| Crystal | Space group | System | Functional | Remark | Magnetization M [μB/atom] | experiment |
|---|---|---|---|---|---|---|
| FeBr₂ | C2/m | - | HSE | not the ground state | 0.00 | FeBr2 (P-3m1): saturation moment per atom = 1.416 μB (in a saturating field, 4.2 K, magnetization above the metamagnetic transition at 3.15 T) |
| Nb4W5Co | P4/mmm | - | optB88-vdW | - | 0.14 | - |
| ferberite (FeWO₄) | P2/c | - | HSE | - | 0.67 | - |
| C₁₀H₂CuF₁₂O₄ | P-1 | - | optB86b-vdW+U+SOC | - | 0.03 | - |
| Mn₃CdO₄ | Pmmm | - | r2SCAN+rVV10 | not the ground state | 1.88 | - |
| Mo₂AlCo₅ | Amm2 | - | HSE03 | - | 1.08 | - |
| Zn₂SbNi₃O₈ | R-3m | - | PBEsol+SOC | not the ground state | 0.36 | - |
| FeCu2 | Fmmm | +1.5% biaxial strain in the (001) plane, other dimensions held | r²SCAN | not the ground state | 0.00 | - |
| CuTa2O6 | P-421m | - | HLE17 | - | 0.11 | - |
| CoAu₃Cu | C2/c | - | r²SCAN | not the ground state | 0.42 | - |
| FePd7 | Fm-3m | +0.75% biaxial strain in the (110) plane | HSE | - | 0.74 | - |
| FeCuGe | Cmcm | on the lattice of FeCuSi | r²SCAN | - | 0.00 | - |
| layered LiCrO₂ | R-3m | -1.6% axial strain in the [0001] direction | r²SCAN | not the ground state | 0.75 | - |
| MnGe | P6/mmm | - | DFT-LDA | - | 0.76 | MnGe (cubic B20 (FeSi type), P213): saturation moment per atom = 1 μB (ceramic, high-field magnetisation) |
| Co₂PdSiO₄ | Fmm2 | biaxially strained by -3% in the (001) plane | r²SCAN | - | 0.75 | - |
| NbCo₆Mo | P4/mmm | - | optB86b-vdW | - | 0.40 | - |
| Fe4Ni2CdGa | P-4m2 | - | r²SCAN | - | 1.43 | - |
| CaMn₂P₂ | I4/mmm | ferromagnetic (001) planes stacked antiferromagnetically | SOGGA11 | - | 0.00 | - |
| Fe₇Ni₂ | P-3m1 | biaxially strained by +3.6% in the (0001) plane | HISS | doubtful: the cells may be in different spin or electronic states, so their differences needn't come from the stated change | 2.47 | - |
| TiMnCo₄Pb₂ | P4/nmm | fixed TiMnCo₄Sn₂ cell | GGA-PBEsol | - | 0.88 | - |
| Nb4Mn4Ru4Al3Ga | P-43m | - | HSE | - | 0.25 | - |
| CrCu₃Te₄ | P-43m | - | r²SCAN | - | 0.14 | - |
| Fe₅Ni₇ | C2/m | - | GGA-PBEsol | - | 1.46 | - |
| Fe₆Si | R-3m | 7.5 GPa | GGA-PBEsol | - | 1.62 | - |
| Mg2GdLi | I4/mmm | on the lattice of Mg2GdAg | GGA-PBEsol | - | 0.00 | - |
| Fe₃B | I-42m | biaxially strained by -3% in the (001) plane | HSE | - | 1.87 | - |
| MnFe8Pd3 | Pmmm | - | r²SCAN | - | 2.38 | - |
| MnCu₁₄Sn | P4/mmm | - | mTASK | - | 0.29 | - |
| Ba₂FePtO₆ | Fm-3m | (110) biaxial strain, ε_∥ = +1.6%, ε_⊥ = 0 | GGA-PBEsol | - | 0.55 | - |
| CoNiCu₃ | Imm2 | - | OFR2 | - | 0.40 | - |
| FeRh4AuGa2 | P4/mmm | - | GGA-PBEsol | - | 0.56 | - |
| CsVAs2O7 | C2 | +1.5% biaxial strain in the (010) plane | r²SCAN | - | 0.18 | - |